{"compound": "rhombohedral ordered Ga0.5In1.5O3", "space_group": "R3, No. 146", "method": "r²SCAN", "V/N [Å3/atom]": 11.9}
{"compound": "monoclinic Mn2TiV2O8", "space_group": "P2_1/c, No. 14", "method": "PBE+U", "V/N [Å3/atom]": 12.1}
{"compound": "tetragonal ordered InP0.5As0.5", "space_group": "P-4m2, No. 115", "method": "revTPSS", "V/N [Å3/atom]": 27.2}
{"compound": "portlandite CaH2O2", "system": "+0.75% biaxial strain in the (0001) plane", "method": "PET-OMat-S+D3(BJ) (machine-learned potential)", "V/N [Å3/atom]": 10.7, "lab value": "unstrained CaH2O2 (P-3m1): volume = 10.84 Å³/atom (83 K, diffraction)"}